DFT results

hybrid DFT (HSE06) predicts that Co3NiZr2 in R-3m (+1.5% biaxial strain in the (10-10) plane) has a density of states within about 0.2 eV of the Fermi level of 0.832 states/eV per atom, an energy relative to the unstrained cell of 5.416 meV/atom and a mean in-plane stress, positive in tension of 4.231 GPa. DFT-PBEsol predicts that Cl6CsTaTl in P3m1 has a density of states within about 0.2 eV of the Fermi level of 0.995 states/eV per atom. hybrid DFT (HSE06) predicts that BiPSc2 in P63/mmc has a density of states within about 0.2 eV of the Fermi level of 0.263 states/eV per atom, a shear modulus (Hill average) of 47.43 GPa, a Young's modulus (Hill average) of 119.3 GPa, an elastic constant C11 of 125.4 GPa, an elastic constant C12 of 45.53 GPa and an elastic constant C13 of 65.37 GPa. DFT-PBEsol predicts that Br5ClCs2Ti in I4mm (remark: doubtful) has an electron effective mass of 1.81 m_e. vdW-DF2 predicts that ClISr in C2/m (on the lattice of CaClI) has an electron effective mass of 0.68 m_e. MS-B86bl gives HfS4V in I-4 (spins alternating (101) planes) (remark: doubtful: it includes the strain energy of another functional's geometry) an energy relative to the ferromagnetic start of 11.83 meV per V atom. SCAN+rVV10 predicts that In3Sn in P63/mmc has a formation energy of 0.05 eV/atom. SCAN+rVV10 predicts that AuTiTl2 in P4/mmm has a formation energy of -0.01 eV/atom. rev-vdW-DF2 predicts that F3P in Ama2 (remark: doubtful) has a hole mass (harmonic mean over directions) of 6.168 m_e. optB88-vdW predicts that cubic CaVO3 in Pm-3m (remark: doubtful) has a volume of 10.9 Å³/atom. DFT-PBEsol gives CoCu10FePd4 in C2/m a magnetic moment of 0.28 μB/atom. TM predicts that CuCN2 in R-3m (-3% uniaxial strain along [0001]) has a density of states within about 0.2 eV of the Fermi level of 0.472 states/eV per atom, a mean Fermi velocity of 4.001 10⁵ m/s, an energy relative to the unstrained cell of 7.849 meV/atom and a uniaxial stress, positive in tension of -8.119 GPa. WC predicts that LaLuP2 in Imma (remark: doubtful: it includes the strain energy of another functional's geometry) has an energy relative to the R-3m order of 38.27 meV/atom. r²SCAN+D3(BJ) predicts that Mo2S6Sn in P3m1 has a lattice constant a of 3.309 Å, a lattice constant c of 18.31 Å, a density of 4.809 g/cm³ and a mean distance to the nearest neighbour of 2.462 Å. N12 predicts that Mg2PdAu3Zn10 in Cm (remark: doubtful: it includes the strain energy of another functional's geometry) has a formation energy of -0.21 eV/atom. LAK predicts that Cd2OSe in P4/nmm (remark: doubtful: it includes the strain energy of another functional's geometry) has a formation energy of -0.96 eV/atom. DFT (LDA) gives Y4P3Bi in Pm-3m a volume of 23.5 Å³/atom. vdW-DF-cx predicts that AlRu5W4 in P4/mmm has a calculated band gap of 0.00 eV. AM05 gives C2GaNb4P in P-6m2 (remark: doubtful: it includes the strain energy of another functional's geometry) a formation energy of -0.77 eV/atom. HISS gives C34H44 in P-1 (at 3 GPa) (remark: doubtful) a hole mass (harmonic mean over directions) of 3.932 m_e. DFT-PBEsol gives PuTe in Pm-3m a magnetic moment of 2.96 μB/atom. rSCAN gives AlCo2Ta in P4/mmm (on the lattice of Ti2TaAl) a density of states within about 0.2 eV of the Fermi level of 0.372 states/eV per atom, a mean Fermi velocity of 3.946 10⁵ m/s, a spin polarisation near the Fermi level of 46.14 % and a largest spin moment on one atom of 1.409 μB. Experimentally, unstrained AlCo2Ta (Fm-3m) has an ordered moment of 0.75 μB (for Co). DFT-PBEsol gives HfO8Ru2Ta in C2/m (remark: doubtful) a volume of 11.3 Å³/atom. r²SCAN+D3(BJ)-ATM gives C4H4As8 in P21/c (at 4 GPa) a calculated band gap of 0.00 eV.